Computed values

According to CAM-B3LYP, In(OH)3 [R-3] (on the r2SCAN structure) has a calculated lowest direct bandgap of 7.85 eV. In the lab, In(OH)3 (Im-3) shows a band gap of 5.17 eV.

At the PBE0 level, NbI5 (niobium pentaiodide) [P-1, No. 2] shows a calculated lowest direct bandgap of 2.47 eV.

According to SCAN, CuSiO3·H2O [R-3] has a calculated lowest direct bandgap of 2.09 eV. Experimentally, it has a band gap of 3.8 eV (rhombohedral dioptase, hexahydrate, powder, 300 K, UV-VIS reflectance).

At the PBE0 level, zinc-blende GaSb [F-43m] shows a calculated lowest direct bandgap of 1.34 eV. In experiments on it, the band gap is 0.81 eV (zincblende, 4 K).

According to HSE, Tl2TeI6 [P21/c] has a calculated lowest direct bandgap of 2.35 eV. In experiments on it, the optical gap is 1.47 eV (optical).

According to r2SCANh, Th3N4 (thorium(IV) nitride) [R-3m, No. 166] has a calculated lowest direct bandgap of 2.83 eV.

According to G0W0 from PBE, Ga2GeNa2S6 [Fdd2, No. 43] (geometry: r2SCAN) has a calculated lowest direct bandgap of 4.23 eV. Measurements on Ga2GeNa2S6 (Fdd2) find a band gap of 3.1 eV.

At the r²SCAN level, calcite-type ferric borate [R-3c, No. 167] shows a calculated lowest direct bandgap of 1.78 eV.

According to revTPSS, chalcopyrite copper iron sulfide has a calculated lowest direct bandgap of 0.41 eV. Experimentally, CuFeS2 (I-42d) has a smallest direct gap of 0.76 eV (film, spectroscopic ellipsometry).

At the r2SCANh level, FeSi-type OsSi [P213] (on the r2SCAN structure) shows a calculated lowest direct bandgap of 1.15 eV. As measured, OsSi (P213) has a band gap of 0.34 eV (cubic).

At the DD-r2SCANH level, Ag5IO6 (silver orthoperiodate) [R-3c, No. 167] (geometry: r2SCAN) shows a calculated lowest direct bandgap of 1.44 eV. Measurements on it find a band gap of 1.4 eV (optical).

According to HSE, chalcopyrite ZGP has a calculated lowest direct bandgap of 2.08 eV. When it is measured, the smallest direct gap is 2.39 eV (300 K, reflectance spectra).